{"compound": "AlAuNI", "space_group": "R3m, rhombohedral", "method": "r2SCAN+D3(BJ)", "crystal density [g/cm³]": 7.385, "mean NN distance [angstrom]": 2.447, "lattice parameter a [angstrom]": 3.101, "unit-cell parameter c [angstrom]": 29.55, "average of the 3 shortest interatomic distances from the Al site [angstrom]": 1.793}
{"compound": "CoIr2Ru3", "space_group": "P-3m1, trigonal", "system": "uniaxial strain ∥ [0001]: -0.75%", "method": "PBEsol", "lattice parameter a [angstrom]": 2.664, "unit-cell parameter c [angstrom]": 12.80, "crystal density [g/cm³]": 15.75, "mean NN distance [angstrom]": 2.602, "smallest first-neighbour distance of cobalt [angstrom]": 2.540, "longest Co bond length in the first coordination shell [angstrom]": 2.664}
{"compound": "HfVS4", "system": "sheet, +1.6% uniaxial strain in its plane, at right angles to a shortest lattice vector", "method": "LDA", "DOS within ~0.2 eV of EF [states/eV per atom]": 0.539, "spin polarisation in the vicinity of the Fermi level [%]": 82.91, "largest single-site spin moment (m_max) [μ_B]": 0.924}
{"compound": "LiAgF4", "space_group": "P21/c", "system": "+1.5% uniaxial strain along [100]", "method": "PBE0@PBE", "calculated minimum direct band gap [eV]": 4.529}
{"compound": "TiZrSrBaO6", "space_group": "Pmm2, orthorhombic", "method": "PBEsol", "lowest optical phonon frequency at Γ (imaginary shown as negative) [cm⁻¹]": 72.28}
{"compound": "CoB", "space_group": "Cmcm, orthorhombic", "method": "rev-vdW-DF2", "lowest optical phonon frequency at Γ (imaginary shown as negative) [cm⁻¹]": 188.5}
{"compound": "GeV4C4Sn", "space_group": "P3m1, trigonal", "method": "r2SCAN", "crystal density [g/cm³]": 5.453, "mean NN distance [angstrom]": 2.030, "lattice parameter a [angstrom]": 3.354, "unit-cell parameter c [angstrom]": 13.85, "first-shell ⟨d⟩ at the V site [angstrom]": 1.959}
{"compound": "PtNi3Si4", "space_group": "Pm, monoclinic", "system": "uniaxial strain ∥ [001]: +2.4%, transverse dimensions constant", "method": "PET-OMAD-S (machine-learned potential)", "strain energy [meV/atom]": 5.150, "uniaxial normal stress (compression negative) [GPa]": 5.336}
{"compound": "Cd2Hf", "space_group": "Fd-3m, cubic", "method": "r2SCAN", "B0 [GPa]": 103}
{"compound": "RuWO4", "space_group": "Cmmm, orthorhombic", "system": "(010) biaxial strain, ε = +2%", "method": "PBEsol", "atomic volume [A^3/atom]": 11}
{"compound": "Ge3C", "space_group": "P-4m2, tetragonal", "method": "r2SCAN", "DOS within ~0.2 eV of EF [states/eV per atom]": 0.059, "arithmetic mean of the Voigt and Reuss shear moduli [GPa]": 75.85, "Young's modulus (Voigt–Reuss–Hill average) [GPa]": 183.3, "elastic modulus C11 [GPa]": 200.3, "elastic modulus C12 [GPa]": 45.47, "elastic modulus C13 [GPa]": 63.01}
{"compound": "HfZrS4", "space_group": "P-6m2, hexagonal", "system": "lattice fixed to that of ZrMoS4", "method": "LDA", "remark": "doubtful", "DOS within ~0.2 eV of EF [states/eV per atom]": 0.153}
{"compound": "InSbSe2Te", "space_group": "R3m, rhombohedral", "method": "LDA", "elastic modulus C44 [GPa]": 14.86, "Poisson's ratio from the Hill-averaged bulk and shear moduli": 0.301}
{"compound": "θ-Ni2Si", "space_group": "P6_3/mmc, hexagonal", "method": "PBE", "DOS within ~0.2 eV of EF [states/eV per atom]": 0.581}
{"compound": "ZrSSe", "space_group": "R3m", "method": "LDA", "DOS within ~0.2 eV of EF [states/eV per atom]": 0.188, "average Fermi velocity [10⁵ m/s]": 1.843}
{"compound": "NbTa2N3", "space_group": "P-6, hexagonal", "system": "(0001) biaxial strain, ε = -1%", "method": "PBEsol", "strain perpendicular to the (0001) plane [%]": 0.489}
{"compound": "Zr2HfN3", "space_group": "P2/m, monoclinic", "system": "+1.5% equibiaxial strain in (001), other strain components zero", "method": "PBE", "mean NN distance [angstrom]": 2.295, "smallest first-neighbour distance of nitrogen [angstrom]": 2.273, "longest N bond length in the first coordination shell [angstrom]": 2.355}
{"compound": "Be7HgTe8", "space_group": "Pm, monoclinic", "method": "PBEsol", "atomic volume [A^3/atom]": 24}
{"compound": "Si2SnGe", "space_group": "P-4m2, tetragonal", "method": "LDA", "elastic-constant Debye temperature TD [K]": 375.9}
{"compound": "Ni13Y3B2", "space_group": "P6/mmm, hexagonal", "system": "at 1.5 gigapascals", "method": "LDA", "DOS within ~0.4 eV of EF [states/eV per atom]": 0.772, "largest single-site spin moment (m_max) [μ_B]": 0.001}
{"compound": "MgSiO3", "space_group": "C2/m, monoclinic", "system": "(100) biaxial strain, ε = -3%", "method": "LDA", "longest Si bond length in the first coordination shell [angstrom]": 1.677, "strain perpendicular to the (100) plane [%]": 3.247}
{"compound": "AlN", "system": "sheet, +0.8% biaxial strain in its plane", "method": "PET-OMat-S (machine-learned potential)", "strain energy [meV/atom]": 3.417, "mean in-plane stress (σxx + σyy)/2 (negative in compression) [N/m]": 1.585}
{"compound": "Nb3CN2", "space_group": "P-3m1", "system": "-1.2% biaxial strain in the (0001) plane", "method": "PBE", "DOS within ~0.2 eV of EF [states/eV per atom]": 0.438}
{"compound": "Be4TeO7", "space_group": "F-43m, cubic", "experimental value": "volume = 9.06 Å³/atom (diffraction)", "method": "r2SCAN", "atomic volume [A^3/atom]": 9}